huntite-type gadolinium iron borate
functional: r2SCAN+U, Reuss's bound at 300 K
bulk modulus B: 167 GPa

LuMnO3 in P63cm
functional: HSE06
bulk modulus B: 176 GPa

lutetium nickel borocarbide (LuNi2B2C) in I4/mmm, tetragonal
functional: optB86b-vdW
bulk modulus B: 197 GPa

wurtzite cadmium selenide
functional: B3LYP
bulk modulus B: 44 GPa
lab value: bulk modulus = 53 GPa

FeV2O4 in Fd-3m
functional: HSE06+D3, Reuss's bound, as under hydrostatic pressure
remark: D3 may have made this false
bulk modulus B: 168 GPa

chalcopyrite ZnSiP2 in I-42d
functional: r2SCAN+rVV10
bulk modulus B: 96 GPa
lab value: bulk modulus = 97.5 GPa (powder)

A-type lanthana
functional: PBE0, Reuss's bound, as under hydrostatic pressure
bulk modulus B: 118 GPa
lab value: bulk modulus = 102 GPa (powder, high-pressure X-ray diffraction)

monoclinic zinc tungstate
functional: r2SCAN+D4
bulk modulus B: 166 GPa
lab value: bulk modulus = 145 GPa (wolframite, powder, high-pressure x-ray diffraction)